Calculated properties

trigonal Ga3 S1 Te2 (space group P3̄m1) by LDA (remark: doubtful: it includes the strain energy of another functional's geometry) → formation enthalpy -0.3 eV atom⁻¹
monoclinic Hf1 Ni1 Si4 Ti2 (space group Pm), +1.5% biaxial strain in the (100) plane by SCAN → electronic density of states near the Fermi level (within about 0.2 eV) 0.527 states/eV per atom
Cl1 Cr1 O1, 2D form by PBE+U → CBM depth below vacuum 5.3 eV
cubic Fe3 O4 (space group Fd3̄m), at 8 GPa by PBEsol → highest spin magnetic moment among all atomic sites 3.408 Bohr magnetons; vs experimental value: Fe3 O4 (Fd-3m) at ambient pressure: ordered moment 3.82 μB (single crystal, for Fe, 298 K, A (tetrahedral) site, 1.2% Ti, room temperature uncertain)
hexagonal Hf3 N8 Sn3 (space group P6̄) by PBE → volume per atom 17 Å^3/atom
TiMoN2 (space group P-6m2) by PBEsol → volume per atom 10 Å^3/atom
rhombohedral Co1 Mo1 (space group R3̄m), +1.5% biaxial strain in the (0001) plane by r2SCAN → calculated electronic band gap 0.0 eV
hexagonal Mo1 S2 Te2 W1 (space group P6̄m2), +1.5% biaxial strain in the (0001) plane, other dimensions held by PBE+D3(BJ) → average nearest-neighbor distance ⟨dNN⟩ 2.577 Å, minimum first-shell distance around Te 2.696 Å, d_max from Te to its first coordination shell 2.696 Å
tetragonal In2 P1 Sb1 (space group P4̄m2) by PBEsol → volume per atom 30 Å^3/atom
trigonal C1 N1 Ta1 V1 (space group P31m) by r2SCAN (remark: doubtful: it includes the strain energy of another functional's geometry) → formation enthalpy -0.7 eV atom⁻¹
rock-salt ZnSe by PBEsol → electronic density of states near the Fermi level (within about 0.2 eV) 0.343 states/eV per atom, avg. Fermi velocity vF 5.054 10⁵ m/s
InAlPSb (space group Pmm2) by PBE → formation enthalpy -0.2 eV atom⁻¹
B2NP (space group R3m) by PET-OMAD-S (machine-learned potential) → min. optical phonon freq. at Γ (imag. as negative) 288.5 1/cm
trigonal C2 Si1 Zr1 (space group P3m1), -1.6% biaxial strain in the (0001) plane by PBEsol → min. optical phonon freq. at Γ (imag. as negative) -49.02 1/cm
α-TeVO4 (space group P21/c), +1.5% uniaxial strain along [100] by PBE → magnetic moment 0.2 μ_B/atom
AlCu (space group P-6m2), +2% uniaxial strain along [1-100] by LDA → volume per atom 13 Å^3/atom; vs experimental value: unstrained AlCu (C2/m): volume 14.03 Å³/atom (diffraction)
monoclinic Ge8 Pd5 Pt3 (space group Pm), +1% biaxial strain in the (100) plane by PBEsol → electronic density of states near the Fermi level (within about 0.4 eV) 0.322 states/eV per atom
monoclinic Fe2 Li1 O8 P2 (space group Cm) by PBE+U → volume per atom 11 Å^3/atom
tetragonal Al2 Mn1 Ni1 (space group P4/mmm), -4.5% biaxial strain in the (100) plane by PBE → electronic density of states near the Fermi level (within about 0.2 eV) 0.516 states/eV per atom, avg. Fermi velocity vF 4.075 10⁵ m/s, spin polarization P close to the Fermi level -18.80 %, highest spin magnetic moment among all atomic sites 2.098 Bohr magnetons, E(ε) − E(0) 40.34 meV/atom, mean biaxial stress (tension positive) -10.65 GPa
orthorhombic Ge1 Si7 W4 (space group Amm2), at 8 GPa by PBEsol → electronic density of states near the Fermi level (within about 0.4 eV) 0.127 states/eV per atom
rhombohedral Al1 O6 Sc3 (space group R3) by HSE06 → calculated minimum vertical band gap 6.333 eV
LaCuSbCl (space group R3m) by PBE → formation enthalpy -0.7 eV atom⁻¹
rhombohedral Be3 S3 Se1 Zn1 (space group R3m) by PET-OMat-S (machine-learned potential) → volume per atom 17 Å^3/atom
orthorhombic Al1 Ga2 In3 P6 (space group C222), on the lattice of In3Ga2AlAs6 by HSE06+D3(BJ)-ATM → calculated electronic band gap 1.3 eV